Relaxed structures from a DFT study of C on O's site in ZnO (P63mc)

They can include metastable forms and reference structures, such as a clean host or a free molecule. Learned potentials proposed many of the starting structures, and made any amorphous part.

A periodic cell (CO35Zn36, charge +6), relaxed in r2SCAN with forces of up to 0.30 eV/Å left:
72
Lattice="9.7064 0 0 4.8532 8.406 0 0 0 10.4233" pbc="T T T"
Zn 4.907 4.65 0.007
Zn 8.029 4.704 0.041
Zn 11.511 4.722 0.051
O 6.464 7.403 1.928
O 9.731 7.453 1.946
Zn 1.718 0.841 2.025
Zn 7.925 0.776 1.959
O 3.239 1.892 1.961
O 6.425 1.882 1.995
O 4.876 4.64 1.967
O 8.051 4.653 2.034
O 11.413 4.673 2.026
O 12.982 7.341 1.977
Zn 9.746 3.873 2.125
Zn 8.119 6.549 2.543
Zn 4.822 0.89 2.556
Zn 3.291 3.724 2.601
Zn 6.444 3.722 2.609
Zn 4.893 6.472 2.592
Zn 11.311 6.535 2.618
O 9.588 1.823 2.776
C 9.237 2.049 4.028
O 4.817 0.905 4.542
O 8.15 6.574 4.531
O 9.562 3.168 4.595
O 3.237 3.722 4.572
O 6.516 3.711 4.596
O 4.918 6.582 4.563
O 11.4 6.581 4.588
O 8.506 1.209 4.681
Zn 6.291 1.901 5.191
Zn 4.875 4.69 5.15
Zn 8.004 4.793 5.155
Zn 9.768 7.465 5.21
Zn 13.031 7.453 5.208
Zn 3.469 2.013 5.339
Zn 11.538 4.797 5.286
Zn 6.529 7.211 5.326
Zn 8.637 2.517 6.431
O 6.709 1.848 7.116
O 8.241 4.481 7.102
O 4.898 4.636 7.102
O 9.771 7.444 7.149
O 13.009 7.479 7.147
O 3.288 1.829 7.211
O 11.37 4.637 7.183
O 6.554 7.451 7.203
Zn 4.93 0.874 7.797
Zn 3.305 3.729 7.838
Zn 6.457 3.755 7.832
Zn 4.895 6.484 7.777
Zn 8.195 6.497 7.795
Zn 11.384 6.531 7.777
Zn 1.722 0.873 7.894
O 9.711 1.871 7.854
Zn 7.997 0.677 8.171
Zn 9.894 3.962 8.185
O 4.919 0.894 9.735
O 4.916 6.479 9.721
O 8.175 6.486 9.734
O 11.365 6.509 9.732
O 3.302 3.723 9.777
O 6.517 3.735 9.755
O 1.697 0.878 9.987
Zn 9.747 1.841 9.985
O 8.082 0.863 10.144
O 9.765 3.765 10.143
Zn 6.536 7.336 10.331
Zn 3.364 1.882 10.366
Zn 6.39 1.938 10.416
Zn 13.011 7.246 10.42
Zn 9.771 7.44 10.398

A periodic cell (CO35Zn36, charge +5, atomic moments summing to 0.6 μB), relaxed in r2SCAN with forces of up to 0.14 eV/Å left:
72
Lattice="9.7064 0 0 4.8532 8.406 0 0 0 10.4233" pbc="T T T"
Zn 11.552 4.704 0.005
Zn 13.035 7.261 0.009
O 9.773 7.426 1.917
Zn 7.991 0.794 2.014
O 3.251 1.848 1.985
O 6.46 1.876 1.992
Zn 9.781 3.848 1.991
O 4.91 4.635 1.964
O 8.086 4.654 1.992
O 11.456 4.656 1.989
O 13.016 7.347 1.993
O 6.502 7.467 1.982
Zn 4.872 0.866 2.547
Zn 8.158 6.534 2.546
Zn 3.33 3.704 2.613
Zn 6.497 3.719 2.611
Zn 4.933 6.465 2.607
Zn 11.35 6.516 2.619
Zn 1.861 0.796 2.729
O 9.625 1.892 2.802
C 9.252 2.092 4.059
O 4.816 0.854 4.527
O 8.151 6.604 4.521
O 8.48 1.24 4.648
O 3.244 3.635 4.583
O 6.486 3.721 4.599
O 11.418 6.509 4.596
O 4.951 6.572 4.576
O 9.614 3.158 4.676
Zn 6.54 7.581 5.121
Zn 3.189 1.768 5.162
Zn 6.156 1.943 5.23
Zn 4.825 4.681 5.183
Zn 7.814 4.921 5.245
Zn 9.8 7.42 5.218
Zn 13.044 7.39 5.233
Zn 11.498 4.687 5.266
Zn 8.564 2.537 6.403
O 3.29 1.811 7.101
O 6.684 1.863 7.127
O 8.19 4.505 7.133
O 4.875 4.657 7.136
O 6.541 7.465 7.065
O 11.364 4.618 7.188
O 9.781 7.428 7.164
O 13.009 7.478 7.168
Zn 1.7 0.889 7.799
Zn 4.88 0.874 7.782
O 9.67 1.893 7.819
Zn 3.302 3.662 7.796
Zn 4.944 6.518 7.769
Zn 11.398 6.506 7.779
Zn 8.141 6.552 7.777
Zn 6.418 3.759 7.854
Zn 7.993 0.689 8.172
Zn 9.868 3.943 8.164
O 4.905 0.899 9.727
O 4.954 6.498 9.735
O 8.142 6.531 9.725
O 11.392 6.507 9.737
O 1.716 0.883 9.819
O 3.329 3.674 9.756
O 6.517 3.721 9.769
Zn 9.783 1.829 9.971
O 8.102 0.871 10.15
O 9.769 3.766 10.144
Zn 3.306 1.833 10.419
Zn 6.386 1.916 10.419
Zn 4.903 4.657 10.417
Zn 8.015 4.744 10.417
Zn 6.531 7.441 10.414
Zn 9.778 7.436 10.362

A periodic cell (CO35Zn36, charge +4), relaxed in r2SCAN with forces of up to 0.33 eV/Å left:
72
Lattice="9.7064 0 0 4.8532 8.406 0 0 0 10.4233" pbc="T T T"
Zn 3.287 1.82 0
Zn 4.896 4.662 0.007
Zn 8.025 4.741 0.006
Zn 11.553 4.689 0.017
Zn 6.548 7.469 0.001
O 9.804 7.414 1.929
Zn 7.992 0.787 2.006
O 3.231 1.795 1.962
O 6.461 1.879 1.987
O 4.898 4.644 1.978
O 11.467 4.633 2
O 8.092 4.656 1.994
O 13.036 7.34 1.98
O 6.538 7.504 1.963
Zn 9.786 3.831 2.05
Zn 4.87 0.865 2.553
Zn 3.336 3.637 2.616
Zn 6.493 3.727 2.611
Zn 4.987 6.498 2.613
Zn 8.162 6.541 2.557
Zn 11.38 6.493 2.625
O 9.535 1.918 2.796
Zn 1.973 0.724 3.003
C 9.195 2.098 4.054
O 4.829 0.858 4.528
O 8.16 6.594 4.53
O 3.268 3.597 4.592
O 6.488 3.733 4.603
O 11.441 6.502 4.604
O 4.993 6.589 4.587
O 8.438 1.24 4.651
O 9.557 3.171 4.681
Zn 3.023 1.652 5.105
Zn 6.563 7.761 5.103
Zn 4.819 4.702 5.16
Zn 9.799 7.428 5.201
Zn 13.077 7.403 5.214
Zn 6.107 1.979 5.254
Zn 11.541 4.671 5.258
Zn 7.817 4.935 5.264
Zn 8.546 2.549 6.392
O 3.288 1.818 7.066
O 6.67 1.874 7.144
O 4.878 4.658 7.123
O 6.548 7.45 7.061
O 8.186 4.506 7.154
O 11.36 4.62 7.181
O 9.782 7.431 7.159
O 13.011 7.479 7.161
Zn 1.699 0.88 7.75
Zn 4.851 0.881 7.772
O 9.66 1.895 7.798
Zn 3.307 3.652 7.767
Zn 4.96 6.522 7.755
Zn 11.392 6.509 7.769
Zn 8.136 6.561 7.773
Zn 6.412 3.767 7.864
Zn 7.984 0.694 8.155
Zn 9.865 3.946 8.16
O 1.72 0.884 9.745
O 4.904 0.895 9.72
O 3.332 3.673 9.738
O 4.969 6.501 9.727
O 8.154 6.527 9.722
O 11.396 6.497 9.735
O 6.515 3.726 9.783
Zn 9.791 1.819 9.951
O 8.099 0.87 10.135
O 9.771 3.758 10.139
Zn 6.38 1.914 10.421
Zn 13.046 7.258 10.418
Zn 9.782 7.437 10.377

A periodic cell (CO35Zn36, charge +3, atomic moments summing to 0.7 μB), relaxed in r2SCAN with forces of up to 0.24 eV/Å left:
72
Lattice="9.7064 0 0 4.8532 8.406 0 0 0 10.4233" pbc="T T T"
Zn 6.508 1.885 0.033
Zn 8.102 4.632 0.039
Zn 4.861 4.667 0.001
Zn 11.349 4.678 0.04
Zn 12.956 7.455 0.033
Zn 1.853 0.758 1.681
O 3.371 1.88 1.842
O 6.531 7.289 1.829
O 6.544 1.864 2.008
O 8.136 4.58 2.011
O 11.295 4.59 2.017
O 4.843 4.66 1.969
O 9.746 7.445 1.965
O 12.99 7.519 2.013
Zn 4.902 0.898 2.567
Zn 3.25 3.699 2.574
Zn 6.451 3.744 2.602
Zn 4.886 6.52 2.569
Zn 8.155 6.478 2.569
Zn 11.359 6.5 2.578
Zn 7.995 0.877 2.76
Zn 9.703 3.761 2.751
C 10.308 1.57 3.036
O 1.06 1.294 4.14
O 4.807 0.94 4.542
O 4.827 6.599 4.546
O 8.074 6.6 4.542
O 11.324 6.556 4.541
O 3.178 3.748 4.551
O 6.418 3.778 4.571
O 8.027 0.98 4.691
O 9.639 3.807 4.7
Zn 6.386 1.928 5.215
Zn 4.799 4.716 5.165
Zn 8 4.74 5.219
Zn 11.306 4.728 5.231
Zn 9.726 7.48 5.191
Zn 12.904 7.48 5.232
Zn 3.475 2.044 5.319
Zn 6.453 7.224 5.298
Zn 9.357 2.099 5.548
O 4.84 4.672 7.13
O 3.229 1.867 7.208
O 6.452 1.895 7.175
O 8.05 4.667 7.18
O 11.315 4.684 7.186
O 6.469 7.48 7.2
O 9.718 7.463 7.152
O 12.924 7.47 7.183
O 9.694 1.872 7.423
Zn 1.663 0.907 7.821
Zn 4.884 0.895 7.8
Zn 7.968 0.876 7.846
Zn 3.225 3.788 7.803
Zn 6.431 3.751 7.836
Zn 9.691 3.864 7.847
Zn 4.802 6.515 7.79
Zn 8.133 6.525 7.793
Zn 11.32 6.537 7.844
O 4.816 6.513 9.746
O 4.954 0.896 9.757
O 8.098 0.911 9.829
O 6.48 3.735 9.807
O 9.739 3.739 9.831
O 3.237 3.776 9.758
O 8.184 6.469 9.752
O 11.363 6.521 9.812
O 1.692 0.879 9.944
Zn 9.729 1.855 9.923
Zn 6.505 7.243 10.25
Zn 3.432 1.945 10.262
Zn 9.752 7.455 10.417

A periodic cell (CO69Zn70, charge +4), relaxed in r2SCAN with forces of up to 0.12 eV/Å left:
140
Lattice="9.7064 5.604 -5.2116 3.2355 11.208 5.2116 11.3242 -2.802 5.2116" pbc="T T T"
O 8.098 4.525 -3.307
O 11.319 4.743 -3.178
O 9.34 7.65 -2.756
Zn 6.436 3.677 -2.641
Zn 9.747 3.737 -2.577
Zn 11.7 6.33 -2.117
C 9.065 7.808 -1.512
O 8.381 6.916 -0.852
O 9.488 8.854 -0.865
O 6.466 3.749 -0.664
O 1.627 0.906 -0.649
O 12.869 3.75 -0.566
O 16.099 3.714 -0.642
O 9.778 3.824 -0.599
O 14.492 6.556 -0.605
O 12.914 9.243 -0.611
O 11.332 12.122 -0.62
O 19.355 3.711 -0.411
Zn 17.622 4.756 -0.115
Zn 3.221 1.827 0.047
Zn 6.422 1.852 -0.02
Zn 9.745 1.928 0.04
Zn 8.094 4.415 0.038
Zn 4.841 4.643 0.012
Zn 14.506 4.679 -0.006
Zn 11.361 4.946 -0.031
Zn 12.738 7.326 -0.021
Zn 16.067 7.509 0.027
Zn 6.183 7.574 0.041
Zn 14.553 10.227 0.029
Zn 12.973 13.077 0.045
Zn 12.918 1.895 0.051
Zn 11.618 10.4 0.139
Zn 9.199 7.755 0.797
Zn 19.152 3.56 1.834
O 6.435 1.9 1.947
O 1.725 4.707 1.899
O 8.059 4.716 1.938
O 11.295 4.746 1.933
O 17.671 4.714 1.91
Zn 21.033 6.814 1.863
O 6.531 7.443 1.932
O 19.297 7.527 1.908
O 4.798 -0.917 2.042
O 3.177 1.83 2.014
O 9.696 1.922 2.033
O 12.943 1.861 2.049
O 16.186 1.852 1.954
O 4.841 4.658 1.977
O 14.517 4.695 1.97
O 12.868 7.488 1.952
O 16.105 7.519 1.999
O 8.129 10.166 1.951
O 11.314 10.27 2.027
O 14.499 10.272 1.999
O 9.704 13.01 1.991
O 12.95 13.077 2.014
O 17.74 10.278 2.058
O 16.115 13.077 2.05
Zn 12.898 3.77 2.547
Zn 17.709 6.567 2.539
O 9.666 7.486 2.498
Zn 14.584 0.892 2.572
Zn 4.872 0.95 2.638
Zn 8.047 0.99 2.574
Zn 11.306 1.01 2.631
Zn 3.246 3.692 2.624
Zn 6.447 3.737 2.625
Zn 16.087 3.708 2.561
Zn 9.709 3.816 2.591
Zn 4.842 6.508 2.621
Zn 14.497 6.556 2.583
Zn 19.379 9.38 2.608
Zn 8.088 12.102 2.619
Zn 17.754 12.163 2.632
Zn 6.467 9.299 2.672
Zn 12.944 9.305 2.702
Zn 16.11 9.37 2.673
Zn 14.535 12.108 2.695
Zn 11.345 12.173 2.675
Zn 16.156 14.918 2.674
Zn 11.389 6.512 2.761
Zn 7.953 6.426 2.853
Zn 9.747 9.488 2.865
O 16.126 3.697 4.546
O 12.901 3.758 4.531
O 17.744 6.531 4.534
O 14.598 0.864 4.554
O 7.989 0.993 4.551
O 6.463 3.753 4.582
O 9.663 3.818 4.558
O 4.831 6.492 4.582
O 14.508 6.544 4.573
O 3.297 9.311 4.576
O 6.45 9.32 4.616
O 19.402 9.334 4.58
O 8.062 12.109 4.579
O 20.982 12.079 4.564
O 11.346 12.194 4.645
O 17.749 12.162 4.611
Zn 11.322 -0.945 4.682
O 11.323 6.544 4.708
O 12.935 9.35 4.679
O 16.128 9.363 4.658
O 14.544 12.127 4.677
O 11.294 0.976 4.782
O 8.021 6.54 4.752
O 9.713 9.404 4.775
Zn 13.08 1.919 5.08
Zn 9.55 1.97 5.102
Zn 22.643 12.894 5.083
Zn 11.303 4.656 5.239
Zn 14.498 4.681 5.182
Zn 16.09 7.491 5.187
Zn 21.025 10.236 5.234
Zn 17.765 10.313 5.191
Zn 19.39 13.063 5.182
Zn 8.043 4.658 5.316
Zn 6.385 7.471 5.308
Zn 9.677 7.483 5.255
Zn 12.932 7.48 5.304
Zn 19.135 7.609 5.281
Zn 4.859 10.286 5.284
Zn 8.029 10.274 5.299
Zn 11.357 10.337 5.322
Zn 14.528 10.29 5.357
O 11.333 4.612 7.209
O 14.594 4.664 7.157
O 16.221 7.428 7.159
O 9.682 7.457 7.23
O 17.825 10.231 7.164
O 12.951 7.448 7.291
O 11.309 10.295 7.299
O 14.533 10.276 7.412
Zn 12.985 3.756 7.825
Zn 11.282 6.493 7.792
Zn 14.607 6.511 7.814
Zn 9.65 9.325 7.802
Zn 16.247 9.279 7.778
Zn 12.859 9.292 7.865

A periodic cell (CO69Zn70, charge +6), relaxed in r2SCAN with forces of up to 0.19 eV/Å left:
140
Lattice="9.7064 5.604 -5.2116 3.2355 11.208 5.2116 11.3242 -2.802 5.2116" pbc="T T T"
O 8.083 4.55 -3.267
O 11.266 4.657 -3.207
Zn 11.384 6.515 -3.2
Zn 6.426 3.67 -2.617
Zn 9.692 3.671 -2.603
O 9.579 7.503 -2.594
C 9.179 7.724 -1.344
O 8.412 6.886 -0.756
O 9.503 8.838 -0.783
O 6.456 3.735 -0.645
O 9.68 3.726 -0.628
O 16.105 3.747 -0.604
O 12.905 3.757 -0.59
O 14.504 6.558 -0.609
O 12.937 9.356 -0.619
O 11.313 12.107 -0.628
O 1.612 0.925 -0.39
O 19.36 3.716 -0.378
Zn 3.33 1.912 -0.062
Zn 17.659 4.746 -0.067
Zn 6.433 1.845 0.012
Zn 12.944 1.863 0.042
Zn 4.845 4.651 0.005
Zn 14.519 4.692 0.025
Zn 16.145 7.504 0.038
Zn 6.064 7.583 -0.013
Zn 12.954 13.042 0.027
Zn 9.68 1.813 0.057
Zn 8.06 4.445 0.081
Zn 14.601 10.341 0.063
Zn 11.287 4.32 0.175
Zn 13.239 7.683 0.225
Zn 11.536 10.392 0.154
Zn 8.466 8.174 1.015
O 1.721 4.71 1.944
O 6.646 7.495 1.86
O 8.157 10.083 1.878
O 3.228 1.94 1.964
O 6.42 1.881 1.977
O 9.677 1.901 2.032
O 12.936 1.881 2.027
O 16.19 1.853 1.96
Zn 19.168 3.587 1.977
O 4.891 4.705 1.967
O 8.067 4.666 1.98
O 11.28 4.698 2.025
O 14.503 4.711 1.991
O 17.695 4.727 1.968
O 16.09 7.51 2.013
O 19.324 7.5 2.005
O 11.348 10.266 2.044
O 14.514 10.279 2.018
O 9.714 13.009 1.987
O 12.947 13.031 1.997
O 4.789 -0.904 2.051
O 12.898 7.515 2.073
O 17.725 10.271 2.079
O 16.118 13.087 2.077
Zn 21.051 6.841 2.16
O 9.656 7.485 2.288
Zn 16.083 3.707 2.537
Zn 14.578 0.919 2.556
Zn 4.825 0.954 2.635
Zn 8.033 0.978 2.622
Zn 6.445 3.718 2.645
Zn 3.3 3.781 2.626
Zn 12.932 3.757 2.634
Zn 4.907 6.542 2.613
Zn 17.692 6.578 2.581
Zn 19.38 9.41 2.604
Zn 8.128 12.077 2.598
Zn 11.305 1.041 2.652
Zn 9.672 3.75 2.693
Zn 11.313 6.543 2.684
Zn 14.523 6.535 2.691
Zn 6.446 9.334 2.699
Zn 16.107 9.358 2.71
Zn 14.541 12.116 2.724
Zn 11.338 12.158 2.682
Zn 17.757 12.154 2.65
Zn 16.15 14.945 2.658
Zn 12.97 9.372 2.798
Zn 8.09 6.365 2.87
Zn 9.865 9.386 2.885
O 14.577 0.931 4.535
O 16.062 3.685 4.52
O 8.033 0.987 4.597
O 6.435 3.747 4.603
O 9.647 3.791 4.64
O 12.874 3.756 4.588
O 4.872 6.557 4.564
O 17.731 6.558 4.585
O 3.249 9.282 4.57
O 6.488 9.317 4.622
O 19.403 9.433 4.581
O 8.09 12.086 4.554
O 11.302 12.137 4.643
O 20.998 12.119 4.586
O 17.772 12.176 4.626
Zn 11.287 -0.903 4.673
O 11.3 0.998 4.739
O 14.52 6.543 4.652
O 11.308 6.552 4.651
O 12.95 9.367 4.75
O 16.142 9.374 4.7
O 14.548 12.12 4.706
O 8.04 6.529 4.759
O 9.713 9.368 4.78
Zn 13.029 1.911 5.14
Zn 22.648 12.934 5.137
Zn 9.607 1.936 5.193
Zn 14.461 4.667 5.216
Zn 19.107 7.723 5.21
Zn 4.844 10.164 5.201
Zn 21.056 10.286 5.235
Zn 19.408 13.089 5.193
Zn 8.022 4.65 5.337
Zn 11.282 4.69 5.255
Zn 6.432 7.477 5.339
Zn 9.694 7.462 5.299
Zn 12.899 7.478 5.3
Zn 16.07 7.521 5.275
Zn 8.065 10.273 5.311
Zn 17.758 10.35 5.251
Zn 11.334 10.305 5.37
Zn 14.555 10.281 5.422
O 11.339 4.63 7.223
O 14.635 4.665 7.178
O 17.823 10.211 7.239
O 9.675 7.467 7.263
O 12.926 7.456 7.283
O 16.202 7.465 7.252
O 11.297 10.29 7.339
O 14.541 10.274 7.501
Zn 13 3.789 7.824
Zn 11.276 6.504 7.828
Zn 14.557 6.516 7.806
Zn 9.638 9.332 7.842
Zn 12.842 9.281 7.905
Zn 16.237 9.307 7.882

A periodic cell (CO69Zn70, charge +5, atomic moments summing to 0.6 μB), relaxed in r2SCAN with forces of up to 0.17 eV/Å left:
140
Lattice="9.7064 5.604 -5.2116 3.2355 11.208 5.2116 11.3242 -2.802 5.2116" pbc="T T T"
O 8.095 4.558 -3.278
O 11.305 4.701 -3.164
Zn 6.434 3.677 -2.65
Zn 9.714 3.692 -2.6
O 9.48 7.577 -2.519
Zn 11.684 6.336 -2.261
C 9.092 7.794 -1.286
O 6.475 3.739 -0.673
O 8.331 6.942 -0.686
O 9.441 8.883 -0.689
O 1.643 0.883 -0.63
O 12.896 3.74 -0.601
O 16.131 3.714 -0.64
O 9.722 3.79 -0.624
O 14.512 6.534 -0.633
O 12.908 9.289 -0.637
O 11.322 12.097 -0.643
O 19.387 3.715 -0.384
Zn 17.668 4.731 -0.086
Zn 3.236 1.82 0.031
Zn 6.434 1.84 -0.042
Zn 9.712 1.89 0.038
Zn 12.921 1.868 0.043
Zn 4.84 4.612 -0.022
Zn 11.331 4.682 0.015
Zn 14.534 4.656 -0.024
Zn 12.961 7.468 0.041
Zn 16.108 7.492 0.032
Zn 6.078 7.566 -0.028
Zn 14.562 10.263 0.03
Zn 12.964 13.044 0.011
Zn 8.074 4.465 0.057
Zn 11.521 10.359 0.116
Zn 8.441 8.178 1.069
O 6.456 1.87 1.931
O 1.716 4.689 1.912
O 4.871 4.665 1.948
O 11.287 4.729 1.944
O 14.508 4.691 1.949
O 17.7 4.707 1.946
O 6.605 7.481 1.877
O 8.117 10.103 1.901
O 4.803 -0.941 2.04
O 3.211 1.847 2.019
O 16.176 1.84 1.951
O 9.705 1.905 2.025
O 12.939 1.859 2.034
Zn 19.226 3.61 1.956
O 8.06 4.659 1.962
Zn 21.049 6.74 2.002
O 12.875 7.495 1.967
O 16.094 7.501 2.001
O 19.33 7.492 1.963
O 11.327 10.274 2.016
O 14.511 10.263 1.991
O 9.703 13.004 1.975
O 16.119 13.047 2.041
O 12.949 13.053 1.982
O 17.742 10.255 2.056
O 9.629 7.499 2.366
Zn 16.083 3.703 2.528
Zn 4.902 0.924 2.608
Zn 14.573 0.884 2.571
Zn 8.068 0.976 2.597
Zn 11.315 1.001 2.648
Zn 3.277 3.725 2.602
Zn 6.443 3.698 2.62
Zn 9.71 3.774 2.63
Zn 12.905 3.761 2.567
Zn 4.867 6.505 2.596
Zn 14.49 6.533 2.608
Zn 17.704 6.568 2.551
Zn 19.403 9.387 2.573
Zn 8.098 12.095 2.603
Zn 17.77 12.146 2.618
Zn 16.167 14.881 2.642
Zn 11.308 6.556 2.664
Zn 6.399 9.333 2.718
Zn 12.953 9.329 2.714
Zn 16.114 9.353 2.676
Zn 14.53 12.098 2.689
Zn 11.342 12.167 2.659
Zn 8.054 6.344 2.869
Zn 9.834 9.436 2.879
O 12.88 3.739 4.537
O 16.059 3.664 4.518
O 4.849 6.503 4.548
O 14.579 0.851 4.553
O 8.016 0.976 4.574
O 6.439 3.729 4.578
O 9.657 3.79 4.589
O 11.314 6.545 4.636
O 14.494 6.532 4.583
O 17.719 6.549 4.556
O 3.283 9.296 4.581
O 6.448 9.312 4.639
O 19.405 9.408 4.552
O 8.067 12.09 4.562
O 21.008 12.101 4.566
O 11.337 12.165 4.625
O 17.757 12.176 4.596
Zn 11.352 -0.954 4.728
O 12.935 9.358 4.677
O 16.123 9.372 4.656
O 14.536 12.133 4.666
O 11.3 0.955 4.79
O 8.026 6.514 4.757
O 9.714 9.388 4.779
Zn 13.059 1.904 5.1
Zn 22.657 12.919 5.129
Zn 9.585 1.942 5.158
Zn 11.296 4.677 5.217
Zn 14.457 4.671 5.191
Zn 9.685 7.461 5.243
Zn 16.052 7.506 5.195
Zn 19.103 7.701 5.207
Zn 17.752 10.336 5.189
Zn 21.053 10.258 5.214
Zn 19.405 13.057 5.18
Zn 8.025 4.629 5.316
Zn 6.399 7.452 5.304
Zn 12.902 7.484 5.28
Zn 4.84 10.261 5.28
Zn 8.041 10.264 5.298
Zn 11.351 10.326 5.339
Zn 14.524 10.299 5.365
O 11.35 4.628 7.189
O 14.615 4.66 7.157
O 9.689 7.447 7.22
O 16.192 7.436 7.167
O 17.827 10.214 7.161
O 12.947 7.456 7.268
O 11.323 10.285 7.311
O 14.538 10.276 7.41
Zn 12.99 3.754 7.803
Zn 11.295 6.502 7.797
Zn 14.577 6.51 7.817
Zn 9.672 9.312 7.801
Zn 16.234 9.291 7.779
Zn 12.882 9.287 7.888

A periodic cell (CO35Zn36, charge +6), relaxed in HSE06:
72
Lattice="9.7064 0 0 4.8532 8.406 0 0 0 10.4233" pbc="T T T"
Zn 4.905 4.644 0.009
Zn 8.025 4.702 0.017
Zn 11.509 4.718 0.038
Zn 13.006 7.258 0.01
O 6.466 7.414 1.944
O 9.737 7.454 1.95
Zn 1.721 0.846 2.01
Zn 7.936 0.786 1.962
O 3.24 1.889 1.961
O 6.428 1.878 1.994
O 4.881 4.641 1.972
O 8.062 4.666 2.014
O 11.41 4.672 2.015
O 12.983 7.353 1.986
Zn 9.746 3.881 2.091
Zn 8.123 6.559 2.549
Zn 4.826 0.891 2.56
Zn 3.293 3.725 2.595
Zn 6.46 3.725 2.591
Zn 4.892 6.477 2.595
Zn 11.323 6.536 2.623
O 9.589 1.845 2.787
C 9.235 2.061 4.025
O 8.139 6.569 4.545
O 4.82 0.907 4.555
O 9.564 3.154 4.595
O 3.243 3.72 4.575
O 6.51 3.712 4.584
O 4.907 6.571 4.573
O 11.397 6.574 4.6
O 8.508 1.22 4.666
Zn 7.99 4.787 5.143
Zn 6.297 1.906 5.175
Zn 4.875 4.682 5.164
Zn 13.027 7.43 5.236
Zn 9.763 7.46 5.217
Zn 3.473 2.016 5.343
Zn 11.548 4.79 5.292
Zn 6.514 7.192 5.335
Zn 8.622 2.507 6.419
O 6.718 1.847 7.103
O 8.242 4.467 7.086
O 4.908 4.64 7.115
O 3.283 1.828 7.211
O 11.38 4.641 7.189
O 9.77 7.442 7.16
O 6.549 7.45 7.205
O 13.008 7.466 7.172
Zn 4.919 0.871 7.802
O 9.709 1.867 7.834
Zn 3.315 3.732 7.835
Zn 6.465 3.751 7.827
Zn 4.898 6.482 7.806
Zn 8.191 6.501 7.799
Zn 11.379 6.529 7.796
Zn 1.722 0.872 7.896
Zn 8.005 0.676 8.163
Zn 9.896 3.949 8.16
O 4.914 0.9 9.734
O 6.511 3.725 9.749
O 4.912 6.481 9.746
O 8.165 6.49 9.733
O 11.366 6.512 9.747
O 3.303 3.724 9.772
Zn 9.748 1.849 9.947
O 1.692 0.884 10
O 8.089 0.871 10.139
O 9.765 3.766 10.122
Zn 6.531 7.34 10.345
Zn 3.361 1.889 10.362
Zn 6.387 1.929 10.419
Zn 9.765 7.444 10.395

A periodic cell (CO35Zn36, charge +5, net moment 1 μB), relaxed in HSE06 with forces of up to 0.21 eV/Å left:
72
Lattice="9.7064 0 0 4.8532 8.406 0 0 0 10.4233" pbc="T T T"
Zn 8.019 4.723 0.002
Zn 11.544 4.706 0.011
Zn 13.03 7.269 0.004
O 9.78 7.425 1.934
Zn 8 0.799 2.005
O 3.25 1.833 1.979
O 6.469 1.877 1.991
Zn 9.771 3.847 2.004
O 4.897 4.639 1.969
O 8.082 4.656 1.994
O 11.444 4.652 1.993
O 13.014 7.357 1.985
O 6.508 7.463 1.979
Zn 4.881 0.867 2.544
Zn 8.16 6.535 2.547
Zn 3.319 3.69 2.596
Zn 6.482 3.726 2.599
Zn 4.934 6.478 2.601
Zn 11.362 6.508 2.621
Zn 1.86 0.785 2.702
O 9.611 1.895 2.817
C 9.238 2.097 4.059
O 4.832 0.873 4.53
O 8.14 6.596 4.533
O 8.469 1.253 4.642
O 3.248 3.659 4.575
O 6.492 3.731 4.596
O 11.404 6.513 4.603
O 4.936 6.578 4.578
O 9.594 3.151 4.669
Zn 3.233 1.812 5.179
Zn 6.19 1.951 5.216
Zn 4.832 4.691 5.175
Zn 7.855 4.897 5.239
Zn 9.78 7.439 5.213
Zn 13.032 7.383 5.239
Zn 6.527 7.523 5.179
Zn 11.501 4.692 5.264
Zn 8.56 2.534 6.394
O 3.285 1.826 7.113
O 6.689 1.865 7.118
O 8.2 4.493 7.129
O 4.888 4.651 7.129
O 6.537 7.452 7.114
O 11.361 4.627 7.184
O 9.767 7.44 7.164
O 13.004 7.469 7.174
Zn 1.705 0.883 7.791
Zn 4.869 0.88 7.793
O 9.669 1.893 7.8
Zn 3.304 3.685 7.798
Zn 4.931 6.507 7.792
Zn 11.38 6.514 7.78
Zn 8.147 6.552 7.798
Zn 6.431 3.756 7.854
Zn 8.001 0.693 8.148
Zn 9.871 3.935 8.151
O 4.908 0.901 9.735
O 8.153 6.514 9.739
O 11.39 6.506 9.738
O 1.721 0.878 9.793
O 3.321 3.684 9.756
O 6.513 3.717 9.769
O 4.949 6.496 9.751
Zn 9.79 1.82 9.937
O 8.108 0.872 10.13
O 9.772 3.752 10.137
Zn 3.3 1.835 10.406
Zn 6.395 1.911 10.422
Zn 4.9 4.65 10.421
Zn 6.539 7.438 10.406
Zn 9.78 7.438 10.378
